Simulation summary

DFT-PBEsol predicts that tetragonal Sr2MnS4 (strontium manganese sulfide) [I4/mmm] has a volume of 21.7 Å³/atom.
SevenNet-l3i5 (machine-learned potential) predicts that rhombohedral TiSiC2 [R3m] has a stiffness matrix element C44 of 35.53 GPa and a VRH Poisson's ratio of 0.331.
PBE+U predicts that NaAgCoO2 [C2/m] has a ΔHf of -1.12 eV/atom.
rVV10 predicts that molybdomenite (PbSeO3) ((001)-plane biaxial strain: +0.8%) has a unit-cell parameter a of 4.570 Å, a cell length b of 5.656 Å, a length of lattice vector c of 6.672 Å, a calculated density of 6.731 g/cc, an average nearest-neighbor distance of 1.906 Å and a shortest bond length from Se to its first coordination sphere of 1.728 Å. In the lab, PbSeO3 (P21/m) shows a = 4.544, b = 5.514, c = 6.634 Å (single crystal, single-crystal X-ray diffraction, on the paper's own axes). In the lab, unstrained PbSeO3 (molybdomenite, P21/m) shows a density of 7.12 g/cm³ (calculated from X-ray cell).
GW (G0W0@LDA) predicts that AlSb [F-43m] has a calculated Eg of 1.63 eV. As measured, AlSb (F-43m) has a band gap of 1.6 eV (zincblende, 0 K).
MEAM (force field) predicts that Mn3Fe4Co [C2/m] (-1% uniaxial strain along [100]) has a volume of 11.8 Å³/atom.
PET-OMat-S (machine-learned potential) predicts that rhombohedral Ca2CuB2O6 [R-3m] (at 12 gigapascals) has a volume of 10.0 Å³/atom.
DFT-PBE gives hexagonal MoN2 (molybdenum nitride) [P6_3/mmc] a lowest zone-center optical phonon frequency (negative if imaginary) of 159.7 cm-1.
DFT-PBEsol gives cubic Sr2HfSiO6 [Fm-3m] a VRH Poisson's ratio of 0.246, a longitudinal sound speed in the polycrystalline material of 7.201 km s⁻¹, a polycrystalline shear wave velocity of 4.178 km s⁻¹ and a Debye temperature from elastic constants of 611.3 K.
rev-vdW-DF2 predicts that h-BN [P63/mmc] (+3% biaxial strain in the (0001) plane) has a unit-cell parameter a of 2.588 Å, a length of lattice vector c of 6.598 Å, a calculated density of 2.154 g/cc, an average nearest-neighbor distance of 1.494 Å, a shortest bond length from B to its first coordination sphere of 1.494 Å and a distance from boron to the furthest atom in its first coordination sphere of 1.494 Å. When unstrained BN (hexagonal (h-BN), P63/mmc) is measured, a = 2.504, c = 6.666 Å. When unstrained BN (hexagonal, P63/mmc) is measured, the density is 2.27 g/cm³ (ceramic, sintered).
DFT-PBEsol predicts that monoclinic Cu4ClI3 [Cm] has a ΔHf of -0.29 eV/atom.
r2SCAN+rVV10 predicts that rhombohedral Sc2O3 (scandium oxide) [R-3] has a ΔHf of -3.83 eV/atom. When Sc2O3 (cubic, Ia-3) is measured, the formation enthalpy is -1909 kJ/mol.